Computed values

SrPt2Cd4 (P42/mnm) by DFT-r2SCAN → calculated bandgap energy 0.00 eV
Al4CrO5(OH)5 (Pnma) by r2SCAN+rVV10 → calculated bandgap energy 3.61 eV
Cs2NaPO4 (P21/m) by DFT-HSE06 → calculated bandgap energy 6.22 eV
CaRuGe (P4/nmm) by DFT-PBEsol → calculated bandgap energy 0.00 eV
CdF2·2H2O (C2/m) by DFT-HSE06 → calculated bandgap energy 5.91 eV
CePtN (R-3m) by DFT-r2SCAN → calculated bandgap energy 0.00 eV
Pb2HgO2Cl2 (C2/m) by rev-vdW-DF2 → calculated bandgap energy 2.28 eV
RbNbO2Br2 (Amm2) by DFT-r2SCAN → calculated bandgap energy 2.51 eV
LiLu2O2N (P-3m1) by DD-r2SCANH with spin-orbit coupling → calculated bandgap energy 3.95 eV
KCuHfS3 (Cmcm) by DFT-HSE06 → calculated bandgap energy 1.64 eV [experiment: optical gap = 1.7 eV (roughly, at an unstated temperature, by diffuse reflectance, on a powder)]
CsLiZrTe3 (Cmcm) by DFT-HSE06 → calculated bandgap energy 0.83 eV
SnF3 (Fm-3m) by DFT-HSE06 → calculated bandgap energy 4.06 eV